We ran QSGW on AlSb and found that its minimum direct band gap (QSGW) is 2.74 eV. Measurements on AlSb (F-43m) find a smallest direct gap of 2.22 eV (300 K, optical). We ran QSGW on Ba4MgTeO8 (space group Cmmm) and found that its minimum direct band gap (QSGW) is 5.71 eV. When zircon-type ScAsO4 (space group I41/amd) is calculated with QSGW, the minimum direct band gap (QSGW) is 8.29 eV. When Mg2ScO2(BO3) (space group Pbam) is calculated with QSGW, the minimum direct band gap (QSGW) is 9.58 eV. We ran QSGW on Na₃BiO₄ (space group #13) and found that its minimum direct band gap (QSGW) is 4.83 eV. Experimentally, it has a band gap of 2.61 eV (monoclinic, powder). When TlYSe₂ (space group #194) is calculated with QSGW, the minimum direct band gap (QSGW) is 3.62 eV. When Li₂TiN₂ (space group #51) is calculated with QSGW, the minimum direct band gap (QSGW) is 3.56 eV. When α-LiGaO2 (space group R-3m) is calculated with QSGW, the minimum direct band gap (QSGW) is 8.42 eV. Measurements on LiGaO2 (orthorhombic, Pna21) find a band gap of 5.6 eV. When rhombohedral LaAlO₃ is calculated with QSGW, the minimum direct band gap (QSGW) is 7.25 eV. In experiments on LaAlO3 (R-3c), the band gap is 5.6 eV (single crystal, optical measurement).